First-principles data

crystal & symmetry & system & functional & remark & result & observed \\
\hline
rhombohedral antimony & R$\bar{3}$m & - & PBE+D3(BJ) & doubtful & density of states N(E) averaged over approximately E$_{F}$ ± 0.2 eV 0.075 states/eV per atom & - \\
rutile GeO2 & P42/mnm & +0.75% uniaxial strain along [110] & PBE & - & theoretical E$_{g}$ (direct) 1.171 eV & unstrained GeO2 (rutile, P42/mnm): band gap 4.68 eV \\
Ba2CoGe2O7 & P-421m & - & PBE+U & - & mean atomic volume 17 Å^3/atom & volume 16.32 Å³/atom (300 K, diffraction) \\
AlSc4InN6 & C2/m & - & PBE & - & electron effective mass m* 0.40 m₀ & - \\
Ag-Cu-Sn compound Ag$_{3}$Cu$_{3}$Sn$_{2}$ & P$\bar{6}$m2 & - & LAK & - & density of states N(E) averaged over approximately E$_{F}$ ± 0.2 eV 0.248 states/eV per atom & - \\
AlSbO4 & P3221 & - & PBEsol & - & lowest Γ-point phonon frequency excluding acoustic modes (imaginary reported as negative) 21.73 cm⁻¹; orientationally averaged electronic relative permittivity ε$_{r}$,∞ 3.070; direction-averaged n(0) 1.752; birefringence n$_{∥}$ − n$_{⊥}$ relative to the optic axis 0.022 & - \\
BaSrPt$_{2}$O$_{6}$ (barium strontium platinum oxide) & P$\bar{6}$m2 & - & PBEsol & doubtful & hole conductivity effective mass (directional harmonic mean) 1.798 m₀ & - \\
Mn$_{3}$CoNi$_{2}$P$_{3}$ (manganese cobalt nickel phosphide) & Amm2 & - & PET-OMat-S (machine-learned potential) & - & lowest Γ-point phonon frequency excluding acoustic modes (imaginary reported as negative) 139.8 cm⁻¹ & - \\
B$_{5}$InN$_{3}$P$_{3}$ & P3m1 & - & r2SCAN & - & density of states N(E) averaged over approximately E$_{F}$ ± 0.4 eV 0.090 states/eV per atom & - \\
MgSnSeTe & P4/mmm & +1.5% uniaxial strain along [110] & PBE & - & cell length a 4.251 Å; unit-cell parameter c 6.097 Å; D$_{calc}$ 5.269 g/cc; average nearest-neighbor distance 2.979 Å; distance from magnesium to the closest atom in its first coordination shell 2.979 Å; longest Mg bond length in the first coordination shell 3.048 Å & - \\
PdPb2 & I4/mcm & -1% biaxial strain in the (001) plane & optB86b-vdW & - & mean atomic volume 23 Å^3/atom & unstrained PdPb2 (I4/mcm): volume 22.95 Å³/atom (diffraction) \\
Ba$_{2}$Ca$_{2}$O$_{8}$Pd$_{3}$Zn & P4/mmm & - & PBEsol & - & density of states N(E) averaged over approximately E$_{F}$ ± 0.4 eV 0.230 states/eV per atom & - \\